DFT results

[WC] Cd2ZnSe2Te (P3m1): electron effective mass = 0.06 m0
[r2SCAN] orthorhombic Ni4WHf2Ge4 (Immm, no. 71): formation energy = -0.4 eV per atom
[HSE06+D3(BJ)] triclinic C2H18CdN2O12S2 (P-1, no. 2), at p = 1 GPa: electron effective mass = 0.82 m0
[rigid-ion Morse (force field)] Mg2SiO4 (P-3m1), -2.4% biaxial strain in the (0001) plane: strain energy per atom = 8.698 meV per atom, half-trace of the in-plane stress tensor (compression negative) = -5.702 GPa
[SevenNet-0+D3(BJ) (machine-learned potential)] hexagonal MoWSe4 (P-6m2, no. 187), ordered P-6m2 structure with 50% unlike-atom pairs: formation energy = -0.7 eV per atom
[r2SCAN] 15R-zinc monosulfide (R3m, no. 160): harmonic average of the effective mass of holes over crystal directions = 0.444 m0; vs lab value: ZnS (phase not stated): hole mass 0.59 m_e
[r2SCAN] tetragonal NiLuC2 (P4/nmm, no. 129): average volume per atom = 11 Å3/atom
[MACE-MPA-0 (machine-learned potential)] ScFe5 (P6/mmm), +4.5% shear strain between [1-100] and [11-20]: strain energy per atom = 6.552 meV per atom, σ_shear = 3.434 GPa
[WC] C40 titanium disilicide (P6222, no. 180), at p = 3 GPa: density of electronic states g(E) within roughly 0.2 eV on either side of the Fermi level = 0.392 states/eV per atom
[OFR2] Co4Hf2Si3Ge (Amm2): density of electronic states g(E) within roughly 0.2 eV on either side of the Fermi level = 0.513 states/eV per atom
[vdW-DF-C09] α-tungsten(VI) chloride, at p = 1.5 GPa: harmonic average of the effective mass of holes over crystal directions = 0.718 m0
[LDA] tetragonal Cu6PtNb2Ti (P4mm, no. 99): density of electronic states g(E) within roughly 0.2 eV on either side of the Fermi level = 0.768 states/eV per atom
[PET-OMat-S (machine-learned potential)] tetragonal Ni4In3Co (P4/mmm, no. 123): B_0 = 126 GPa
[PBEsol] YSc2GaN4 (Cm): average volume per atom = 12 Å3/atom
[LDA] Ni3Se4 (Fd-3m), +1% biaxial strain in the (001) plane: computed energy gap = 0.0 eV; vs lab value: unstrained Ni3Se4 (C2/m): band gap 0 eV (metallic, no gap)
[PET-MAD-S 1.6 (machine-learned potential)] rhombohedral Ge4SSeTe2 (R3m, no. 160), ordered R3m structure with 40% unlike-atom pairs: energy measured from that of the R3m ordering with an unlike-pair fraction of 20% = 0.215 meV per atom